Computed values

Calculations on Pb₂HfGeN₄ (Cm, #8) with CAM-B3LYP yield a calculated smallest valence-to-conduction band gap at the same k-point of 5.984 eV.

Calculations on Ag2ZnSiS2Se2 (Fmm2) with TASK yield an electron effective mass of 0.23 m0.

Calculations on CdHg₂Zn₃Se₆ (Pmm2, #25) with r2SCAN yield a softest optical mode frequency at q = 0 (negative if unstable) of 18.35 cm⁻¹, an average κ_L at room temperature of 1.319 W/(m·K) and a κ_l,avg (300 K, no isotope scattering) of 1.337 W/(m·K).

When PbO2 (β, P42/mnm) is measured, the formation enthalpy is -66.12 kcal/mol (298 K). With PBEsol, we obtain for pyrite-type lead dioxide (Pa3̄, #205) an enthalpy of formation of -0.85 eV/atom.

Calculations on RbCuTe (P6̄m2, #187) (on the lattice of KCuTe) with CAM-B3LYP yield a calculated electronic band gap of 4.38 eV.

With PBEsol, we obtain for LiAgTa₂Se₆ (R3, #146) (remark: without LO-TO splitting) a maximum zone-center phonon frequency (no LO-TO splitting) of 298 cm⁻¹.

Calculations on In₂ZnHfN₄ (Pm, #6) with r2SCAN (remark: without LO-TO splitting) yield a maximum zone-center phonon frequency (no LO-TO splitting) of 678 cm⁻¹.

With PET-MAD-S 1.6+D3(BJ) (machine-learned potential), we obtain for InAlGa₂TeSe₃ (Cm, #8) (+0.8% biaxial strain in the (100) plane) a strain energy of 0.983 meV/atom and a mean in-plane stress σ_∥ (positive = tensile) of 0.723 GPa.

With r2SCAN+D3(BJ)-ATM, we obtain for Mg₂H₂O₃ (P3̄m1, #164) (-3% uniaxial strain along [11-20], other dimensions held) a strain energy of 5.616 meV/atom and a uniaxial stress (+ tensile, − compressive) of -7.398 GPa.

When ScAuSn (F-43m) at ambient pressure is measured, the volume is 22.04 Å³/atom (diffraction). With PET-OMAD-S (machine-learned potential), we obtain for MgAgAs-type ScAuSn (at 6 GPa) an average volume per atom of 20.8 Å³/atom.

Calculations on CrCu₅ (P4/mmm, #123) (on the lattice of CrNi5) with MACE-MPA-0 (machine-learned potential) (remark: without LO-TO splitting) yield a maximum zone-center phonon frequency (no LO-TO splitting) of 284 cm⁻¹.

With HSEsol, we obtain for CrB-type scandium monosilicide (at 7.5 GPa) a softest optical mode frequency at q = 0 (negative if unstable) of 209.6 cm⁻¹.

With rVV10, we obtain for InGa₅Te₃Se₃ (Cm, #8) (-2% uniaxial strain along [010]) a calculated smallest valence-to-conduction band gap at the same k-point of 0.552 eV.

Calculations on Mg₅SSeTe₃ (R3m, #160) (-1.6% uniaxial strain along [0001]) with RS-DDH+SOC yield a calculated smallest valence-to-conduction band gap at the same k-point of 2.787 eV.

With PBEsol, we obtain for Rh₂GaSi₂ (C2/m, #12) an average volume per atom of 14.5 Å³/atom.

Calculations on ZnGeO₃ (zinc metagermanate) (Amm2, #38) (+0.8% uniaxial strain along [010]) with r2SCAN+D3(BJ)-ATM yield a softest optical mode frequency at q = 0 (negative if unstable) of 52.56 cm⁻¹, a mean electronic dielectric constant ε_∞ of 3.120 and a zero-frequency electronic refractive index (directional average) of 1.766.

With HSE06, we obtain for Mo2RhAl9 (P312) an average volume per atom of 14.9 Å³/atom.

Calculations on MgCd₄Te₃S₂ (Cm, #8) with PET-OMat-S (machine-learned potential) yield an average volume per atom of 31.5 Å³/atom.

Calculations on KRbMg3GeP4 (P2) (-1.2% uniaxial strain along [001]) with MGGAC yield a calculated smallest valence-to-conduction band gap at the same k-point of 2.131 eV.

Calculations on Ta₃Ga (Pmmn, #59) with r2SCAN yield an enthalpy of formation of -0.04 eV/atom.

Experiment gives SnCu (P63/mmc) a volume of 19.33 Å³/atom (diffraction). Calculations on SnCu (P6/mmm, #191) with BEEF-vdW yield an average volume per atom of 20.5 Å³/atom.

With PBEsol, we obtain for SrMgS₂O₈ (P3̄m1, #164) an average volume per atom of 13.1 Å³/atom.

Calculations on BSi₂P (I4̄2d, #122) (at 4 GPa) with HSE06 yield a unit cell dimension a of 4.909 Å, a length of lattice vector c of 9.749 Å, a ρ of 2.769 g/cm³, a ⟨d_NN⟩ of 2.060 Å, a shortest B nearest-neighbour distance of 1.990 Å and a maximum distance from B to its first-shell neighbors of 1.990 Å.

With PBEsol, we obtain for FrAg₄Br₅ (Immm, #71) (on the lattice of FrK4Br5) (remark: without LO-TO splitting) a maximum zone-center phonon frequency (no LO-TO splitting) of 216 cm⁻¹.